calcium silicon nitride in I-42d by an estimate of Ce³⁺'s light (PBEsol ΔSCF and a learned potential's force constants) -> Ce(III) luminescence Stokes shift (est.) 0.20 eV, estimated bandwidth of each component of the Ce³⁺ emission doublet at room temperature 181 meV
yttrium oxybromide in Pmmn by an estimate of Ce³⁺'s light (PBEsol ΔSCF and a learned potential's force constants) -> Ce(III) luminescence Stokes shift (est.) 0.20 eV, estimated bandwidth of each component of the Ce³⁺ emission doublet at room temperature 179 meV